TiPtNi2 [P4/mmm] was studied in SOGGA (remark: without LO-TO splitting), where its highest optical phonon frequency at Γ equals 252 cm-1.
LiIrTe2 [P-3m1] was studied in GGA-PBEsol, where its frequency of the lowest Γ-point optical mode (negative values denote imaginary frequencies) equals 148.3 cm-1.
GeTaSi2C3Sn [Cm] was studied in r2SCAN+SOC, where its density of states N(E) averaged over approximately E_F ± 0.2 eV equals 0.347 states/eV per atom.
Within r²SCAN, Pb3Cd2BaS6 [C2/m] is found to have a calculated minimum direct energy gap of 1.456 eV.
Within GGA-PBEsol, MnEuSbF [Pmmn] (at 4.5 gigapascals) is found to have a frequency of the lowest Γ-point optical mode (negative values denote imaginary frequencies) of 59.48 cm-1.
InSc3Sr2O8 [Cm] ((100)-plane biaxial strain: +2.25%, cell clamped out of plane) was studied in GGA-PBEsol (remark: without LO-TO splitting), where its highest optical phonon frequency at Γ equals 605 cm-1.
Within r²SCAN, ordered Sn2.5Ge1.5C [Cm] is found to have a mean atomic volume of 23.0 Å^3/atom.
AuKTe2 [P4/mbm] was studied in DFT-LDA, where its mean atomic volume equals 30.2 Å^3/atom.
Within r²SCAN, Sc2Mg2N2SO [I4/mmm] is found to have a mean atomic volume of 12.4 Å^3/atom.
PbTe [P6_3/mmc] was studied in revTPSS, where its mean atomic volume equals 34.7 Å^3/atom. Measurements on PbTe (Fm-3m) find a volume of 33.61 Å³/atom (298 K, diffraction).
Within MACE-MPA-0 (machine-learned potential), CdLiCsO2 [P3m1] is found to have a Hill-averaged shear modulus G_H of 24.86 GPa, a modulus of elasticity (Hill average) of 64.34 GPa, an elastic stiffness constant C11 of 77.70 GPa, an elastic stiffness constant C12 of 28.82 GPa, an elastic stiffness constant C13 of 38.21 GPa and an elastic stiffness constant C33 of 113.8 GPa.
Within GGA-PBEsol, CuCa2O3 [Immm] (uniaxial ε_[001] = +1.5%, ε_⊥ = 0) (remark: without LO-TO splitting) is found to have a highest optical phonon frequency at Γ of 653 cm-1. In the lab, unstrained CuCa2O3 (Immm) shows a highest zone-centre phonon of 670 cm⁻¹ (powder, FTIR transmission).